cubic LaAlO3 [Pm-3m], +2.25% biaxial strain in the (001) plane by DFT (LDA) => lowest optical-branch frequency at the BZ center (negative for an imaginary mode) 129.0 cm^-1
1T-tin diselenide [P-3m1, trigonal], under an applied pressure of 2 GPa by GW (G0W0 from PBE) => calculated direct gap Eg,dir 1.219 eV; vs experiment: SnSe2 (P-3m1) at ambient pressure: smallest direct gap 1.62 eV (optical measurement)
Bi2 Sc2 Se1 Te5, two-dimensional (2D) nanosheet by HSE03 (remark: doubtful) => E_vac − E_CBM 3.43 eV
Ni3TeO6 [R3], no spin by DFT-PBEsol => relative energy E_rel (FM-initialized state taken as zero) 194.9 meV per Ni atom
Ba1 Hg1 O2 [R-3m, rhombohedral], uniaxially strained by +1.6% along [1-100] by DFT-PBE => calculated direct gap Eg,dir 2.808 eV
Ruddlesden-Popper Sr2ZrO4 by WC (remark: doubtful) => me* 0.50 m0
2H-aluminum nitride, uniaxially strained by -1.5% along [11-20] by GW (G0W0 from PBE) => calculated E_gap 5.75 eV; vs experiment: unstrained AlN (adamantine, P63mc): band gap 6.2 eV (300 K)
S3 Sb10 [R-3m, rhombohedral] by vdW-DF-C09 => volume per atom 27.9 Å³ per atom
Pt1 S4 Ti1 [P2/m, monoclinic] by PBE+D3(BJ) => incompressibility 46 GPa
Hf2 N4 Nb1 Zr1 [P2/m, monoclinic], (001) plane strained biaxially by +2.4%, remaining dimensions unchanged by DFT-PBE => density of electronic states g(E) within roughly 0.2 eV on either side of the Fermi level 0.390 states/eV per atom, strain energy per atom 24.08 meV per atom, average in-plane normal stress (+ tensile, − compressive) 13.32 GPa
Bi1 Na1 Te2 [P4/mmm, tetragonal] by DFT-PBEsol (remark: doubtful) => density of electronic states g(E) within roughly 0.2 eV on either side of the Fermi level 0.266 states/eV per atom
Mo1 Te8 W3 [P-6m2, hexagonal], +1.5% biaxial strain parallel to (0001) by HSE06@PBE => calculated direct gap Eg,dir 1.305 eV
Co3 Ir1 Si4 [R3, rhombohedral], uniaxially strained by +1% along [0001] by rVV10 => volume per atom 11.8 Å³ per atom
CrB-type NdGa, -1% biaxial strain parallel to (010) by DFT-PBE => cell parameter a 4.497 Å, unit cell dimension b 11.41 Å, cell length c 4.147 Å, volumetric mass density 6.677 g/cm³, mean nearest-neighbor separation 2.892 Å, minimum first-shell distance around Ga 2.620 Å; vs experiment: NdGa (Cmcm): a = 4.435, b = 11.23, c = 4.182 Å (diffraction, on the paper's own axes)
Fe4Co5Pt [Cmmm], +1% uniaxial strain along [001] by PET-OMat-S (machine-learned potential) => volume per atom 12.0 Å³ per atom
In7P5As2 [R3m], -2.4% uniaxial strain along [0001] by MACE-MPA-0 (machine-learned potential) => strain energy per atom 4.659 meV per atom, σ (uniaxial, tension positive) -2.255 GPa
C7 Ge1 Si6 [I-4m2, tetragonal], -3% biaxial strain parallel to (100) by DFT (LDA) => calculated E_gap 0.96 eV
chalcopyrite copper gallium telluride, +0.8% biaxial strain parallel to (001) by PW91 (remark: doubtful: the gap is so narrow that the bands may be crossed or inverted) => calculated direct gap Eg,dir 0.084 eV; vs experiment: unstrained CuGaTe2 (I-42d): band gap 1.2 eV
Ge6 Mn3 Nb3 Y1 [P6mm, hexagonal], -0.8% biaxial strain parallel to (0001) by DFT-PBEsol => cell parameter a 5.338 Å, cell length c 8.376 Å, volumetric mass density 7.778 g/cm³, mean nearest-neighbor separation 2.556 Å, minimum first-shell distance around Nb 2.669 Å, maximum first-shell bond length around niobium 2.783 Å
As1 Ga1 In1 N1 [P3m1, trigonal] by DFT-PBEsol (remark: doubtful: it includes the strain energy of another functional's geometry) => formation energy per atom 0.14 eV atom⁻¹
Mo1 N2 W1 [P3m1, trigonal] by DFT-PBE => volume per atom 10.2 Å³ per atom
selenium [P3121, trigonal] by SCAN (remark: doubtful: it relaxed to a cell whose proportions differ from the given one's by over 8%; without LO-TO splitting) => highest Γ-point phonon frequency 238 cm^-1; vs experiment: highest zone-centre phonon 233 cm⁻¹ (trigonal, vibrational spectroscopy)
Co1 Cu1 [Pm-3m, cubic], at the lattice parameters of CoPd by DFT-PBEsol => mean nearest-neighbor separation 2.555 Å, average nearest-neighbor distance at the 8-coordinate Cu site 2.555 Å
Co2 Ir1 Ni1 [P4/mmm, tetragonal] by MACE-MPA-0 (machine-learned potential) => incompressibility 230 GPa